Formula, Space group, expt., Functional, Cell volume per atom [Å^3/atom]
antifluorite K2Se, "Fm-3m, no. 225", volume 37.69 Å³/atom (diffraction), r2SCAN+rVV10, 37.0
La3SnO2, I4/mmm, -, r2SCAN, 23.8
monoclinic CsRbCdI4, "P21/m, no. 11", -, r2SCAN+rVV10, 46.1
monoclinic Cs2LiCrO4, "Cc, no. 9", -, r2SCAN+U, 18.7
rhombohedral LaMn2Si, "R3m, no. 160", -, r2SCAN, 20.8
triclinic C7H5BrCl2O2, "P-1, no. 2", -, r2SCAN+rVV10, 12.4
tetragonal Mn4Ni15Pd, "P4/mmm, no. 123", -, r2SCAN, 11.3
BaTaAsO6, P312, -, r2SCAN, 14.7
NbV6W5, Immm, -, r2SCAN, 14.6
Mg2ZrZn6, P6/mmm, -, r2SCAN, 16.6
monoclinic CaZnBi, "C2/m, no. 12", -, r2SCAN+rVV10, 27.6
orthorhombic Tl4BrCl3, "Pmmm, no. 47", -, r2SCAN+rVV10, 28.2
orthorhombic La3PtSe2, "Immm, no. 71", -, r2SCAN+rVV10, 28.4
monoclinic Y5Te2, "C2/c, no. 15", -, r2SCAN+rVV10, 30.7
orthorhombic CaIn2SnBi2, "Pmc21, no. 26", -, r2SCAN+rVV10, 30.1
monoclinic Y2AuSn, "P21/m, no. 11", -, r2SCAN, 26.0
Mn5SiB2, I4/mcm, -, r2SCAN, 10.1
HfZrRhPd, F-43m, -, r2SCAN, 17.9
Sc5Mg2, I4/mmm, -, r2SCAN, 24.4
hexagonal Y2NiSi3, "P6/mmm, no. 191", -, r2SCAN, 18.4
tetragonal La2PtO2, "I4/mmm, no. 139", -, r2SCAN, 20.1
La2SbTe, Pmmn, -, r2SCAN+rVV10, 34.3
monoclinic Cs2PuCl4F2, "C2/m, no. 12", -, r2SCAN+rVV10, 28.7
orthorhombic NH4(H2O2)F, "Pnma, no. 62", -, r2SCAN+rVV10, 7.5
AlTi2O4, I-4, -, r2SCAN+U, 10.6
Tutton salt Rb2Ni(SeO4)2·6H2O, -, "volume 11.56 Å³/atom (293 K, diffraction)", r2SCAN+U, 11.5
triclinic C16H28CuN2O10S4, "P-1, no. 2", -, r2SCAN+rVV10, 9.3
Ca2LaMn3O9, Pnma, -, r2SCAN+U, 10.9
orthorhombic Co3Cu2Al8, "Cmmm, no. 65", -, r2SCAN, 14.1
La2Ni4SbAs3, P-4m2, -, r2SCAN, 17.8
RbNaIrCl6, P312, -, r2SCAN+rVV10, 29.8
MnPt4Cu4, I4/mmm, -, r2SCAN, 13.5